Simulation summary

MoSe$_{2}$, 2D form; RPBE; theoretical E$_{g}$: 1.37 eV
B2 TiPd (Pm-3m); DFT-r2SCAN; mean atomic volume: 15.7 A^3/atom; vs experimental value: volume 16.08 Å³/atom (diffraction)
monoclinic Al$_{4}$GaSb$_{5}$ (Cm, monoclinic), biaxially strained by +1.2% in the (100) plane; DFT-PBE; distance from Sb to its farthest first-shell neighbor: 2.722 Å; out-of-plane strain normal to (100): -0.737 %
rocksalt BaTe; DFT-PBE (remark: doubtful); theoretical E$_{g}$: 1.65 eV
ZnSiO3 (Cm); DFT-r2SCAN; electron effective mass m*: 0.34 m0
InBr$_{3}$, 2D form; DFT-r2SCAN (remark: doubtful); harmonic average of the effective mass of holes over crystal directions: 1.020 m0
tetragonal TiRuBi$_{2}$O$_{6}$ (P4/mmm, tetragonal); DFT-r2SCAN (remark: doubtful: it includes the strain energy of another functional's geometry); heat of formation: -1.55 eV per atom
monoclinic InI$_{3}$ (P2$_{1}$/c, monoclinic), +3% equibiaxial strain in (001), other strain components zero; HSE06@PBE; theoretical E$_{g}$: 3.13 eV; vs experimental value: InI3 (P21/c): optical gap 2.71 eV (from a Tauc plot for indirect transitions, at an unstated temperature, by diffuse reflectance, on a powder)
HfSiC2 (P3m1); DFT-PBEsol; mean atomic volume: 13.0 A^3/atom
tetragonal AlCu$_{2}$Co (P4mm, tetragonal); EAM (force field) (remark: doubtful: it relaxed to a cell whose proportions differ from the given one's by over 8%); c$_{44}$: 74.12 GPa; Poisson's ratio (Hill): 0.365
rhombohedral GaIn$_{3}$NAs$_{3}$ (R3m, rhombohedral); revTPSS; DOS near E$_{F}$ (about ±0.2 eV): 0.135 states/eV per atom
orthorhombic MoNb (Cmmm, orthorhombic); r2SCAN+D3(BJ)+SOC; DOS near E$_{F}$ (about ±0.2 eV): 0.581 states/eV per atom; Fermi-surface average of v$_{F}$: 7.911 10⁵ m/s